Calculated properties

PET-OMat-S (machine-learned potential) run on Si2GeC (P-4m2), +0.8% uniaxial strain along [110] finished: volume = 15.4 A^3/atom
GFN1-xTB (tight binding) run on beta-Sn (I41/amd), at 2 GPa finished: volume = 21.9 A^3/atom; vs experiment: Sn (I41/amd) at ambient pressure: volume = 27.06 Å³/atom (298 K, diffraction)
MACE-MPA-0 (machine-learned potential) run on MnFePtCo (P4mm) finished: volume = 13.2 A^3/atom
WC run on Rb4SnO4 (P-1) finished: volume = 22.1 A^3/atom; vs experiment: volume = 22.45 Å³/atom (293 K, diffraction)
GFN1-xTB (tight binding) run on InAlP2 (P3m1) finished: volume = 23.9 A^3/atom
MACE-MPA-0 (machine-learned potential) run on Ta3AlC2 MAX phase, +3% uniaxial deformation along [0001] finished: volume = 13.3 A^3/atom; vs experiment: unstrained Ta3AlC2 (P63/mmc): volume = 13.32 Å³/atom (293 K, diffraction)
GGA-PBEsol run on alpha-caustic soda (Cmcm), relaxed from Cmcm finished: volume = 10.4 A^3/atom; vs experiment: NaOH (P21/m): volume = 10.98 Å³/atom (diffraction)
rev-vdW-DF2 run on Si5C7 (Amm2) finished: volume = 12.9 A^3/atom
GGA-PBEsol run on Sn3Ge7 (R3m) finished: volume = 26.3 A^3/atom
GGA-PBEsol run on TiTaNbC3 (P-3m1), ordered, space group P-3m1, 33% unlike pairs finished: volume = 10.6 A^3/atom
r²SCAN run on LiSnS3 (P4mm) finished: volume = 24.7 A^3/atom
rev-vdW-DF2 run on Pb3SiC2 (P3m1) finished: volume = 20.7 A^3/atom